Simulation summary

Calculations on K₂PdP₂ (I4₁/amd) with hybrid DFT (HSE06) yield a computed bandgap of 1.3 eV.

Calculations on LaPtP (P63/mmc) with DFT (r2SCAN) yield a computed bandgap of 0.0 eV.

With hybrid DFT (HSE06), we obtain for Cs3Ir2Br9 (P-3m1) a computed bandgap of 1.8 eV.

With DD-r2SCANH with spin-orbit coupling, we obtain for scheelite-type SrZnF₄ a computed bandgap of 11.1 eV.

With DFT (r2SCAN), we obtain for Na₂SnS₃ (C2/c) a computed bandgap of 0.8 eV.

Calculations on Pt₄BiAs₄P₂ (Cc) with DFT (r2SCAN) yield a computed bandgap of 0.0 eV.

With hybrid DFT (HSE06), we obtain for Sr₇Ti₆GeO₂₁ (R3̄) a computed bandgap of 3.5 eV.

As measured, ZnAl2Se4 (I-4) has a band gap of 3.52 eV (13 K, optical energy gap). With DD-RSH-CAM with spin-orbit coupling, we obtain for defect chalcopyrite zinc aluminum selenide a computed bandgap of 3.8 eV.

Calculations on copper tungsten selenide (Cu₂WSe₄) (I4̄2m) with HSE06+D3 yield a computed bandgap of 1.9 eV.

Experimentally, TiOs (Pm-3m) has a band gap of 0 eV (B2, a metal, no gap). With DFT (PBE), we obtain for CsCl-type TiOs a computed bandgap of 0.0 eV.

With DD-r2SCANH with spin-orbit coupling, we obtain for molybdenite (molybdenum disulfide) (P6₃/mmc) a computed bandgap of 1.4 eV.

In experiments on MgSb2O6 (P42/mnm), the optical gap is 4.3 eV (powder, optical). With DFT (r2SCAN), we obtain for magnesium antimonate (MgSb₂O₆) (P3̄1m) a computed bandgap of 3.1 eV.

Calculations on Ca2NiPt (Pm-3m) with DFT (r2SCAN) yield a computed bandgap of 0.0 eV.

Calculations on ArHgAs₄O₆ (P6/mmm) with hybrid DFT (HSE06) yield a computed bandgap of 2.3 eV.

With HSE06+D3, we obtain for PbHg₂Cl₈ (C2/m) a computed bandgap of 2.3 eV.

Measurements on GaTe (P63/mmc) find a smallest direct gap of 1.45 eV (film, optical transmission). Calculations on h-gallium telluride with r2SCAN+rVV10 yield a computed bandgap of 0.5 eV.

With hybrid DFT (HSE06), we obtain for Cs₂CuHSe₂ (C2/m) a computed bandgap of 2.6 eV.

With DFT (r2SCAN), we obtain for Th₂N₂S (P3̄m1) a computed bandgap of 1.7 eV.

With r2SCAN+rVV10, we obtain for Li₂BeS₂ (P4̄m2) a computed bandgap of 3.1 eV.

With DFT (r2SCAN), we obtain for Mg₄Ti₃C₂ (R3̄m) a computed bandgap of 0.0 eV.

With DD-r2SCANH with spin-orbit coupling, we obtain for CaIF (P4/nmm) a computed bandgap of 6.3 eV.

As measured, PbI2 (P-3m1) has a band gap of 2.55 eV (a direct gap, at about 4 K, from the exciton series). With HSE06+D3, we obtain for 12R-lead iodide (R3̄m) a computed bandgap of 2.8 eV.

With hybrid DFT (HSE06), we obtain for NaTaTe₂ (Cm) a computed bandgap of 0.9 eV.

Calculations on KAlS₂ (I4/mcm) with DFT (r2SCAN) yield a computed bandgap of 4.5 eV.

Calculations on TaSe₂I₂ (P1̄) with DD-r2SCANH with spin-orbit coupling yield a computed bandgap of 1.8 eV.

With DFT (r2SCAN), we obtain for CaAl2O4 (P21/m) a computed bandgap of 5.7 eV.

Calculations on Zr₂TlN (R3̄m) with DFT (r2SCAN) yield a computed bandgap of 0.0 eV.

Calculations on Sc₂Ni₂In (P4/mbm) with DFT (PBE) yield a computed bandgap of 0.0 eV.

With hybrid DFT (HSE06), we obtain for LaEr₂S₃F₃ (P4/nmm) (remark: 4f levels left out) a computed bandgap of 1.8 eV.

Calculations on CsAu2Sn2 (P-3m1) with DFT (r2SCAN) yield a computed bandgap of 0.0 eV.

With hybrid DFT (HSE06), we obtain for KAg₂TaS₄ (I4̄2m) a computed bandgap of 2.8 eV.

With hybrid DFT (HSE06), we obtain for sodium orthosilicate (Na₄SiO₄) (Cmcm) a computed bandgap of 4.8 eV.